First-principles data

Experiment gives V2O3 (R-3c) a volume of 9.86 Å³/atom (diffraction). Calculations on corundum-type V2O3 in R-3c with r²SCAN+D4 yield an average volume per atom of 9.8 Å^3/atom. Experiment gives TiNi3 (P63/mmc) a = 5.101, c = 8.307 Å (D0_24). Calculations on η-TiNi3 in #194 with DFT (PBEsol) yield an a-axis length of 5.037 Å and a c lattice constant of 8.212 Å.